Formula	Symmetry	System	Method	Remark	Mean atomic volume [Å^3/atom]	expt.
PtGaGe	F4̄3m	-	r²SCAN+SOC	-	17.6	-
Y₂TiNbGe₂	P4̄m2	-	HISS	-	21.0	-
Sn₄TiS₄Se₆	P3m1	+1.5% biaxial strain in the (0001) plane	rVV10	-	25.3	-
Al	R3̄m	-	MACE-MPA-0 (machine-learned potential)	-	16.5	Al (Fm-3m): volume 16.41 Å³/atom (diffraction)
orthorhombic SnS	Pnma	-1% biaxial strain in the (100) plane	GGA-PBEsol	doubtful: it relaxed to a cell whose proportions differ from the given one's by over 8%	23.2	unstrained SnS (Pnma): volume 24.54 Å³/atom (diffraction)
SrPb2SiCl2	C2/m	-	HSE	-	33.2	-
paraguanajuatite (Bi₂Se₃)	-	-	r²SCAN+D3(BJ)	-	29.0	volume 28.38 Å³/atom (diffraction)
Mg₂Y₆Ga₃Si	I4mm	-	GGA-PBEsol	-	23.1	-
Zr₂V₃Al	R3̄m	-	r²SCAN	-	16.9	-
K₂AcSbTe₄	P2/m	-	r²SCAN+SOC	-	39.0	-
PtSe₂Br₆	P1̄	-	optB86b-vdW	-	30.5	-
Na2HOCl	P21/m	-	r²SCAN	-	15.1	-
Ga₅AlP₄Sb₂	Pmm2	-0.75% biaxial strain in the (001) plane	GGA-PBEsol	-	22.5	-
Ta2Ti2GeSi	P4mm	-	GGA-PBEsol	-	15.5	-
δ′-Ti₂N	I4₁/amd	+2% biaxial strain in the (001) plane	HSE12s	-	12.6	unstrained Ti2N (I41/amd): volume 12.58 Å³/atom (diffraction)
Zr₂Te	P3̄m1	-	LDA	-	23.2	-
Mg₂Pd₃Sb	P3̄m1	+1.2% biaxial strain in the (0001) plane	OFR2	-	16.6	-
Cu₂SiSe₃	Imm2	-	HSEsol	-	20.3	-
zinc-blende InSb	F-43m	+1% uniaxial strain along [110]	PET-OMAD-S+D3(BJ) (machine-learned potential)	-	33.5	unstrained InSb (F-43m): volume 33.85 Å³/atom (diffraction)
Al₄P₃As	R3̄m	-	LDA	-	16.2	-
LaIrP	P6₃/mmc	-	TM	-	20.3	-
ScGeSbSe₄	R3m	-	LDA	-	23.3	-
Sc₃CuO	Pm3̄m	-	MS0	-	16.4	-
NaScSTe	Cc	-	PET-MAD-S 1.6+D3(BJ) (machine-learned potential)	-	24.7	-
VNiGa	I4mm	-	r²SCAN+rVV10	-	12.3	-
SrCuSi	I4₁md	-	PET-MAD-S 1.6 (machine-learned potential)	-	22.3	-
Ba₄O₃	P4̄3m	-	MACE-MPA-0+D3(BJ) (machine-learned potential)	-	31.7	-
WC-type NbN	-	-	GGA-PBEsol	-	10.7	volume 10.44 Å³/atom (diffraction)
Ti₅Pt₃	Cmmm	-	r²SCAN+SOC	-	15.7	-
GeSi₇	Cm	-0.8% biaxial strain in the (001) plane	Tersoff (force field)	-	20.1	-
Mo₃SSe₅	P3m1	-	r²SCAN+rVV10	-	20.1	-
AuAlTe₂	I4̄2d	-	PET-MAD-S 1.6 (machine-learned potential)	-	30.0	-